DFT results

compound & space group & lab value & method & result \\
\hline
cubic CaGeO3 perovskite & Pm-3m & CaGeO3 (P-1): formation enthalpy -1280 kJ/mol (298 K, thermochemical tables) & DFT (r2SCAN) & energy of formation -2.42 eV per atom \\
Ga$_{2}$AlAs$_{3}$ & #119 & - & r²SCAN+rVV10 & net moment 0.00 μB per atom \\
Nb3AlC2 & P63/mmc & - & DFT (r2SCAN) & density 6.79 g/cm³; energy above competing phases -1 meV/atom; cohesive energy 6.98 eV/atom; states at Fermi level 0.24 per eV per atom \\
Ba$_{3}$Mo$_{2}$O$_{7}$ & #139 & - & r²SCAN0 & calculated band gap 2.60 eV \\
Mn$_{2}$CoAl & #216 & - & r²SCAN+DMFT at 600 K with a fixed double counting & resistivity's change with a tenth of the assumed scattering rate 22 %; paramagnet's electronic thermal conductivity at 600 K by DMFT 5.7 W/(m K) \\
rock-salt TiN & Fm-3m & volume 9.51 Å³/atom (diffraction) & first-order quasi-harmonic phonons in HSE06 (with r²SCAN's k-mesh correction) & volume at 300 K with vibrations by HSE06 9.41 Å³ per atom; share of the positive part of the expansion at 300 K that modes with a negative Grüneisen parameter cancel, by HSE06 0.00 % \\
YZnPO & #166 & - & hybrid DFT (HSE06) & energy of formation -2.01 eV per atom \\
Tl$_{2}$CdSnTe$_{4}$(310) surface & #121 & - & DFT (r2SCAN) & surface energy 0.23 J/m² \\
D019 WIr3 & P63/mmc & - & r²SCAN, from the optical spectrum & plasma energy of the free electrons 5.07 eV \\
Bi$_{4}$GaTe$_{7}$ & #164 & - & r²SCAN+rVV10, from the optical spectrum & plasma energy of the free electrons 1.19 eV \\
Sc$_{2}$Zr$_{3}$Ge$_{4}$ & #14 & - & DFT (r2SCAN) & net moment 0.00 μB per atom \\
stannite copper cadmium germanium sulfide & - & Cu2CdGeS4 (Pmn21): volume 19.85 Å³/atom (diffraction) & hybrid DFT (HSE06) & volume 20.1 Å³ per atom \\